Computed values

crystal	symmetry	case	method	remark	result	measured
ZnCuAgGeTe4	I-4, #82	-	DFT (r2SCAN)	-	cell volume per atom 28.9 Å^3/atom	-
Ti3MoRu2	P4/mmm	-	DFT (r2SCAN)	-	cell volume per atom 14.8 Å^3/atom	-
NbP2 (niobium phosphide)	C2/m, #12	under biaxial strain of -1% in the (001) plane	DFT (PBEsol)	-	cell volume per atom 15.4 Å^3/atom	-
SrLaRh2N2 (strontium lanthanum rhodium nitride)	P-4m2, #115	-	PET-OMat-S (machine-learned potential)	-	cell volume per atom 18.5 Å^3/atom	-
LiZnAs (lithium zinc arsenide)	P6_3/mmc, #194	-	hybrid DFT (HSE06)	-	calculated min. direct gap 1.718 eV	LiZnAs (F-43m): band gap = 1.5 eV (direct)
InB4N5	Imm2, #44	-	DFT (r2SCAN)	-	E_f -0.66 eV atom⁻¹	-
intermetallic TaNbRh4Al6	I4/mmm, #139	-	optPBE-vdW	-	E_f -0.79 eV atom⁻¹	-
Ir4S3OCl4	P3m1	-	rVV10	-	single-crystal elastic constant C33 35.41 GPa; single-crystal elastic constant C44 10.96 GPa; highest phonon frequency at q = 0 for the cell used in the calculation 456.8 1/cm; VRH Poisson's ratio 0.288	-
NbSe2Cl2	C2/m, #12	-	HISS	-	calculated min. direct gap 2.113 eV	-
Co4La2SiGe3	Amm2, #38	-	DFT (PBEsol)	doubtful: it relaxed to a cell whose proportions differ from the given one's by over 8%	polycrystalline P-wave velocity 5.307 km/s; transverse elastic wave velocity in the polycrystal 3.001 km/s; θD from the mean sound velocity 391.8 K	-
VAg2PO6	C2/m, #12	pressure: 8 GPa	DFT (PBEsol)	-	cell volume per atom 11.0 Å^3/atom	VAg2PO6 (C2/m) at ambient pressure: volume = 12.33 Å³/atom (diffraction)
FrKCl2 (francium potassium chloride)	R-3m, #166	-	DFT (PBEsol)	-	average electron effective mass 0.38 m_e	-
YTiHfIr2	I-4m2	-	DFT (r2SCAN)	-	ρ(300 K) 55.6 μΩ cm	-
Nb3TaB2C2	Cm, #8	-	SCAN	-	density of states N(E) averaged over approximately EF ± 0.4 eV 0.346 states/eV per atom	-
ZrTi5Ga2N2 (zirconium titanium gallium nitride)	Amm2, #38	-	rev-vdW-DF2	-	calculated VBM–CBM gap 0.00 eV	-
ZrSe2Br2	C2/m	-2.4% biaxial strain in the (001) plane	MACE-MPA-0+D3(BJ) (machine-learned potential)	without LO-TO splitting	highest optical phonon frequency at Γ 282 1/cm	-
Cs2NaP (cesium sodium phosphide)	P6_3/mmc, #194	-	evGW0@r2SCAN	-	calculated VBM–CBM gap 1.09 eV	-
intermetallic YRh2Ga2	Fmmm, #69	-	vdW-DF2	-	density of states N(E) averaged over approximately EF ± 0.4 eV 0.533 states/eV per atom	-
V3C (vanadium carbide)	Cmcm, #63	-	PET-OMat-S (machine-learned potential)	-	Hill-averaged shear modulus GH 116.6 GPa; polycrystalline Young's modulus (Hill) 302.2 GPa; VRH Poisson's ratio 0.296; polycrystalline P-wave velocity 8.017 km/s; transverse elastic wave velocity in the polycrystal 4.311 km/s; θD from the mean sound velocity 646.1 K	-
intermetallic Ca2La4CoNi3	Cm, #8	ε_biax = +2% in the (001) plane, all other strains zero	hybrid DFT (HSE06)	-	calculated VBM–CBM gap 0.00 eV	-
intermetallic RhPt2Al2	P-3m1, #164	-	hybrid DFT (HSE06)	-	E_f -1.08 eV atom⁻¹	-
MgPb2SnS4 (magnesium lead tin sulfide)	P2/m, #10	+1.2% [100] uniaxial strain	SCAN	-	cell volume per atom 23.7 Å^3/atom	-
La2Rh2AlSi (lanthanum rhodium aluminum silicide)	P4mm, #99	-	PET-OMat-S (machine-learned potential)	without LO-TO splitting	highest optical phonon frequency at Γ 310 1/cm	-
NaBeP (sodium beryllium phosphide)	P4/nmm, #129	-	LAK	-	calculated VBM–CBM gap 2.23 eV	-